AM05 run on VCuAu2 [I-4m2] (remark: not the ground state) finished: net moment = 0.5 μB per atom
DFT-LDA run on anti-ThCr2Si2-type Gd2BiO2 finished: net moment = 2.8 μB per atom
r2SCAN meta-GGA run on Pt4NiAu [P4/mmm] finished: net moment = 0.4 μB per atom
optB88-vdW run on Mn2CoSn [F-43m], (111)-plane biaxial strain: +1% (remark: doubtful: the run may have ended in a false, metastable or unconverged electronic or spin state) finished: net moment = 1.9 μB per atom [lab value: unstrained Mn2CoSn (F-43m): saturation moment per atom = 0.745 μB (polycrystal, 5 K, SQUID)]
HSEsol run on TaMnRh2 [P4/mmm] (remark: doubtful: it relaxed to a cell whose proportions differ from the given one's by over 8%) finished: net moment = 1.0 μB per atom
r2SCAN+rVV10 run on FePt2Ni2 [C2/m] finished: net moment = 1.0 μB per atom
r2SCAN meta-GGA run on L12 PtNi3, (110)-plane biaxial strain: -1% finished: net moment = 0.7 μB per atom [lab value: unstrained PtNi3 (Cu3Au type (L1_2), ordered, Pm-3m): saturation moment per atom = 0.38 μB (annealed, ordered; extrapolated to 0 K)]
DFT (PBEsol) run on TbAgTe2 [P-421m], external pressure of 1.5 GPa finished: net moment = 0.0 μB per atom
HSE06 hybrid DFT run on CoGa2Se4 [I-42m], +1.5% (001) biaxial strain, out-of-plane dimension fixed finished: net moment = 0.0 μB per atom
DFT (PBEsol) run on Zr2VMo [R-3m] finished: net moment = 0.0 μB per atom
WC run on TiCoGe [P-62m], (0001)-plane biaxial strain: +1.2% finished: net moment = 0.1 μB per atom
r2SCAN meta-GGA run on FeWF6 [Fm-3m] finished: net moment = 0.2 μB per atom
optB86b-vdW run on D019 MoCo3 [P63/mmc] finished: net moment = 0.2 μB per atom
PBEsol+SOC run on ZnCrF6 [R-3] finished: net moment = 0.2 μB per atom
PBEsol+SOC run on Fe3Cu [P63/mmc] finished: net moment = 1.9 μB per atom
AM05 run on MnAl2 [P4/mmm] finished: net moment = 0.4 μB per atom
r2SCAN+D3(BJ) run on InGaAlVAs4 [Pm] finished: net moment = 0.2 μB per atom
HSEsol run on L12 Fe3Pt finished: net moment = 2.5 μB per atom [lab value: saturation moment per atom = 2.24 μB (Cu3Au type, 0 K, ordered state)]
DFT-LDA run on Cu3Au-type CrPt3, +1.5% (001) biaxial strain, out-of-plane dimension fixed finished: net moment = 0.7 μB per atom [lab value: unstrained Cr0.25Pt0.75 (Pm-3m): saturation moment per atom = 0.63 μB (spontaneous magnetization)]
vdW-DF-cx run on PtPdNi4 [F-43m] (remark: doubtful) finished: net moment = 0.5 μB per atom
MS2 run on TiCo2Sn [Fm-3m], fixed HfCo2Sn cell finished: net moment = 0.5 μB per atom [lab value: TiCo2Sn (Fm-3m): net moment = 0.492 μB/atom (at 5 K, by SQUID magnetometry, on a polycrystal)]
r2SCAN meta-GGA run on TiFeIrZn [F-43m] (remark: doubtful) finished: net moment = 0.4 μB per atom
HSEsol run on 1T-vanadium(IV) selenide finished: net moment = 0.3 μB per atom
N12-SX run on HfTi2Li3 [P4/mmm] finished: net moment = 0.4 μB per atom